DFT results

compound  space group  case  method  remark  result  experiment
In3Au2(0001) slab  P63/mmc, hexagonal  19.9 Å film  hybrid DFT (HSE06)  doubtful  DOS within ~0.2 eV of EF 0.362 states/eV per atom  -
Pb8Se3Te5  P-4m2  neutral Te vacancy (site 4 of 4), 32-atom cell, from the pure elements  r²SCAN+rVV10  -  defect formation energy 2.30 eV  -
Ru2CoNb3Si3  Amm2, orthorhombic  -  DFT (r2SCAN)  -  DOS within ~0.4 eV of EF 0.689 states/eV per atom  -
RuCoCu2  P4/mmm  -  PBEsol+SOC  -  DOS within ~0.2 eV of EF 1.250 states/eV per atom; maximum spin magnetic moment on a single atom 1.684 Bohr magnetons; maximum absolute local orbital moment 0.105 Bohr magnetons  -
ordered Ta0.5Nb1.5Ru3  Amm2, orthorhombic  -  DFT (PBEsol)  -  DOS within ~0.4 eV of EF 0.740 states/eV per atom; mixing enthalpy with respect to I4/mmm Ta2Ru3 and I4/mmm Nb2Ru3 -0.126 meV per atom  -
Ti2BN(1 0 0) slab  Cmcm, orthorhombic  4.7 Å film  DFT (LDA)  -  DOS within ~0.2 eV of EF 0.737 states/eV per atom  -
Zn2AuLa  Cmcm, orthorhombic  -  MACE-MPA-0 (machine-learned potential)  -  heat of formation -0.55 eV/atom  -
Ti3Al (trititanium aluminide)  P63/mmc, hexagonal  (10-10) slab, 9.9 Å film  DFT (LDA)  doubtful: it includes the strain energy of another functional's geometry  surface energy γ 2.33 J m-2  -
BiCaSbO6  P312, trigonal  -  MACE-MPA-0 (machine-learned potential)  -  isotropic aggregate VS 2.722 km/s; elastic Debye temperature θD 370.1 K  -
AlB2-type chromium diboride(10-11) slab  -  5.8 Å film  DFT (PBEsol)  -  calculated band gap 0.00 eV  bulk CrB2 (P6/mmm): band gap = 0 eV (a metal, no gap)
YScCS  R3m  Si substituting for C, 1 in 13  DFT (r2SCAN)  -  unit-cell parameter a 3.619 Å; c-axis length 18.47 Å; doped-site bond distance d_avg, averaged over the 6 nearest neighbours 2.642 Å; volume change per atom 1.931 %  -
Ti3TaIn2C2  P3m1  (11-20) surface, 4.7 Å film  hybrid DFT (HSE06)  -  vacuum work function 3.86 eV  -
Ga4Al3N7  Cm  Mn substituting for Al (site 2 of 3), 16.7% Mn  DFT (LDA)  -  calculated energy separation between the highest filled and lowest empty states 0.000 eV  -
Ru4IrNiAl6  P4mm  neutral Al vacancy (site 5 of 6), 48-atom cell  DFT (PBEsol)  -  DOS within ~0.4 eV of EF 0.613 states/eV per atom  -
Ni9ZnSi2  P4/mmm  -  DFT (r2SCAN)  -  unit-cell parameter a 3.488 Å; c-axis length 10.47 Å  -
Bi6AgPt  R-3, rhombohedral  -  hybrid DFT (HSE06)  -  DOS within ~0.2 eV of EF 0.394 states/eV per atom  -